{"formula": "rhombohedral caesium germanium iodide", "case": "compare: elements", "expt.": "volume 42.79 Å³/atom (293 K, diffraction)", "xc": "PBEsol", "PBEsol equilibrium volume [Å³/atom]": 40.51, "PBEsol formation energy [eV per atom]": -0.839}
{"formula": "trigonal MoB3P5", "sg": "P3m1, no. 156", "case": "compare: mixture", "xc": "PBEsol", "PBEsol equilibrium volume [Å³/atom]": 12.96, "PBEsol formation energy [eV per atom]": -0.456}
{"formula": "tetragonal magnesium titanium niobium nitride Mg3Ti4Nb2N9", "sg": "I4_1/a, no. 88", "case": "compare: mixture", "xc": "PBEsol", "PBEsol equilibrium volume [Å³/atom]": 9.72, "PBEsol formation energy [eV per atom]": -1.487}
{"formula": "hexagonal TaC (tantalum monocarbide)", "sg": "P6_3/mmc, no. 194", "case": "compare: structure", "expt.": "TaC (Fm-3m): volume 11.04 Å³/atom (diffraction); TaC (phase not stated): formation enthalpy -144.1 kJ/mol (single crystal, 298.15 K, extrapolated to x = 1 from TaC_x data, oxygen bomb calorimetry)", "xc": "PBEsol", "PBEsol equilibrium volume [Å³/atom]": 11.11, "PBEsol formation energy [eV per atom]": -0.619}
{"formula": "lanarkite-type lead oxymolybdate", "case": "compare: mixture", "expt.": "volume 16.98 Å³/atom (diffraction), formation enthalpy -1274 kJ/mol (298.15 K, solution calorimetry)", "xc": "PBEsol", "PBEsol equilibrium volume [Å³/atom]": 17.26, "PBEsol formation energy [eV per atom]": -1.661}
{"formula": "monoclinic W-Ni-Ir compound WNiIr", "sg": "P2_1/m, no. 11", "case": "compare: mixture", "xc": "PBEsol", "PBEsol equilibrium volume [Å³/atom]": 13.36, "PBEsol formation energy [eV per atom]": -0.232}
{"formula": "tetragonal sodium copper sulfide NaCuS", "sg": "P4/nmm, no. 129", "case": "compare: mixture", "xc": "PBEsol", "PBEsol equilibrium volume [Å³/atom]": 16.29, "PBEsol formation energy [eV per atom]": -0.647}
{"formula": "cubic Pd-Bi compound PdBi2", "sg": "Pa-3, no. 205", "case": "compare: structure", "expt.": "PdBi2 (I4/mmm): volume 24.46 Å³/atom (diffraction)", "xc": "PBEsol", "PBEsol equilibrium volume [Å³/atom]": 25.19, "PBEsol formation energy [eV per atom]": -0.219}
{"formula": "Li2Pt", "sg": "P6/mmm", "case": "compare: elements", "expt.": "volume 13.46 Å³/atom (diffraction)", "xc": "PBEsol", "PBEsol equilibrium volume [Å³/atom]": 13.15, "PBEsol formation energy [eV per atom]": -0.484}
{"formula": "hexagonal Ir-Al compound IrAl3", "sg": "P6_3/mmc, no. 194", "case": "compare: elements", "xc": "PBEsol", "PBEsol equilibrium volume [Å³/atom]": 15.25, "PBEsol formation energy [eV per atom]": -0.647}